Computed values

With DFT-PBEsol, we obtain for Hf2Zn3Al3 in Pmmm a lowest optical phonon at the zone centre (negative if imaginary) of 107.3 cm⁻¹.
Calculations on NbRuCu4 in F-43m with PBEsol+SOC yield a computed band gap of 0.00 eV.
With DFT-r2SCAN, we obtain for CaLa2ZrO6 in R3 (remark: doubtful) a mean electron mass of 1.32 m_e.
Calculations on Ti2Sn3S5Se5 in Cm (+4.5% biaxial strain parallel to (001), zero out-of-plane strain) with rev-vdW-DF2 yield an energy relative to the unstrained cell of 35.97 meV/atom and a mean in-plane stress, positive in tension of 5.092 GPa.
With SevenNet-0 (machine-learned potential), we obtain for BaAl2HfO6 in P4/mmm a volume of 10.8 Å³/atom.
Calculations on TiNi4Au in F-43m (at 5 gigapascals) with OFR2 yield a density of states within about 0.2 eV of the Fermi level of 0.617 states/eV per atom.
Calculations on ZnIn2CdF6 in P4/mmm (at 3 gigapascals) with DFT (LDA) yield a computed band gap of 2.58 eV.
Calculations on Be2CuGaTe4 in I-42m with MS2 yield a mean electron mass of 0.33 m_e.
With optB88-vdW, we obtain for C3Si7 in Cm a density of states within about 0.2 eV of the Fermi level of 0.103 states/eV per atom.
Calculations on α-carbon monoxide in P213 (ε_[001] = -2.4%, uniaxial) with r2SCAN+D3(BJ) yield an onset of strong absorption (10 per μm) of 6.410 eV, a reflectance at 589 nm of 3.114 %, a refractive index at 589 nm of 1.429, an extinction coefficient at 589 nm of 0.000, a refractive index at 193 nm of 1.900 and an extinction coefficient at 193 nm of 0.155. As measured, CO (P213) has a refractive index of 1.3 (film, at 632.8 nm, 20 K, laser interferometry).
With HSE06+D3, we obtain for C5H6N2O4 in P-1 (at 6 GPa) a lattice constant a of 3.262 Å, a lattice constant b of 9.413 Å, a lattice constant c of 9.573 Å, a density of 2.015 g/cm³, a mean distance to the nearest neighbour of 1.102 Å and a shortest distance from C to its first shell of neighbours of 1.069 Å.
Calculations on RbCaH3 in Pm-3m (+1.6% biaxial strain in the (001) plane) with HSE03 yield a computed band gap of 4.20 eV.